Simulation summary

HLE16 gives cubic K2CdZnF6 (Fm-3m) a mean electron effective mass of 0.59 electron masses.
DFT (r2SCAN) gives orthorhombic manganese aluminum germanide (MnAlGe) (Pmmn) (up-up-down-down spin configuration) (remark: doubtful) a volume of 15.4 Å³ per atom. When MnAlGe (P4/nmm) is measured, the volume is 15.15 Å³/atom (diffraction).